We ran PBE+D3(BJ) on InLi$_{2}$Sb (P4/mmm) (under biaxial strain of +1.6% in the (001) plane) (remark: doubtful: the k-mesh, or the interpolation on it, may be too coarse) and found that its strain energy is 2.818 meV atom⁻¹ and its ⟨σ$_{∥}$⟩ (tension positive) is 1.247 GPa. When Yb (P6$_{3}$/mmc) is calculated with r²SCAN+D3(BJ) (remark: doubtful), the density of states within about 0.2 eV of the Fermi energy is 0.821 states/eV per atom. We ran SevenNet-0 (machine-learned potential) on Cd$_{3}$MgS$_{2}$Se$_{2}$ (Amm2) and found that its lowest optical phonon frequency at Γ (imaginary shown as negative) is 36.48 cm⁻¹. When Bi$_{3}$SbSe$_{6}$ (R3m) is calculated with PET-MAD-S 1.6+D3(BJ) (machine-learned potential), the bulk modulus is 35 GPa. We ran MACE-MPA-0 (machine-learned potential) on CuSn5O6 (Cm) and found that its atomic volume is 19.8 Å3/atom. When In$_{3}$As$_{2}$Sb (P3m1) is calculated with HSE06, the theoretical E$_{gap}$ is 0.00 eV. We ran PBE0 on ordered Zr$_{0.5}$Ti$_{0.5}$O$_{2}$ (P$\bar{4}$m2) and found that its theoretical direct band gap is 4.613 eV. When Zr0.5Ti0.5O2 (alloy, Pbcn) is measured, the band gap is 3.65 eV (diffuse reflectance at room temperature). We ran PBEsol on Zr$_{8}$C$_{3}$N$_{5}$ (C2/m) (C2/m ordered phase, 46% dissimilar pairs) and found that its density of states within about 0.4 eV of the Fermi energy is 0.269 states/eV per atom and its energy relative to the Cm ordering is -4.978 meV atom⁻¹. When Pb3C2Ge (Imm2) is calculated with r²SCAN+rVV10 (remark: doubtful: it includes the strain energy of another functional's geometry), the formation energy is 1.10 eV/atom. We ran PBEsol on LiNiGa2 (Fm-3m) and found that its C$_{44}$ is 90.99 GPa, its VRH Poisson's ratio is 0.281, its polycrystalline longitudinal elastic wave velocity v$_{l}$ is 5.106 km/s, its transverse acoustic velocity v$_{T}$ in polycrystalline form is 2.816 km/s and its Debye temperature derived from elastic moduli is 402.4 K. We ran PBE+SOC on ZnCNi$_{3}$ (Pm$\bar{3}$m) and found that its density of states within about 0.2 eV of the Fermi energy is 0.829 states/eV per atom. When ordered Mg$_{0.5}$Zn$_{0.5}$O (R3m) (under biaxial strain of -2.25% in the (10$\bar{1}$0) plane) is calculated with rigid-ion Morse (force field), the strain energy is 6.061 meV atom⁻¹ and the ⟨σ$_{∥}$⟩ (tension positive) is -3.579 GPa.